We ran HSE06 on NbTe2 in P-6m2 and found that its computed E_gap is 0.0 eV. As measured, NbTe2 (C2/m) has a band gap of 0 eV (a metal, no gap).
When WBaF7 in P21/c is calculated with r2SCAN+U, the elastic stiffness C46 is 0.5 GPa.
We ran r2SCAN+rVV10 on YLa2CaAs4 in P2/m and found that its avg. Bader vol. (Ca) is 14.1 Å³, its avg. Bader vol. (La) is 22.6 Å³, its avg. Bader vol. (Y) is 16.3 Å³ and its avg. Bader vol. (As) is 36.0 Å³.
We ran HSE06 on FeSn(PO4)2 in P21/m and found that its computed E_gap is 2.2 eV.
When BaGe4O9 in P321 is calculated with r2SCAN, the mean Bader effective charge QB of Ba is 1.71 e, the mean Bader effective charge QB of Ge is 2.51 e and the mean Bader effective charge QB of O is -1.31 e.
We ran r2SCAN on AuCuLaSi2 in I-4m2 and found that its reflectance (λ = 450 nm) is 50 %, its reflectance (λ = 550 nm) is 47 %, its reflectance (λ = 633 nm) is 46 % and its reflectance (λ = 650 nm) is 47 %.
When Ni4BaAs2 in Cmmm is calculated with r2SCAN, the real relative permittivity (n² − k²) at 633 nm is -3.5 and the imaginary part of the dielectric function at 633 nm is 16.
We ran r2SCAN shifted to the HSE06 gap+SOC on PbN3Cl in P21/m and found that its RI (long-wavelength limit) is 2.33, its ε∞ is 5.42, its n(589 nm) is 2.48, its birefringence Δn at long wavelengths is 0.752, its birefringence value (Δn) at λ = 589 nm is 0.906 and its Abbe number Vd is 11.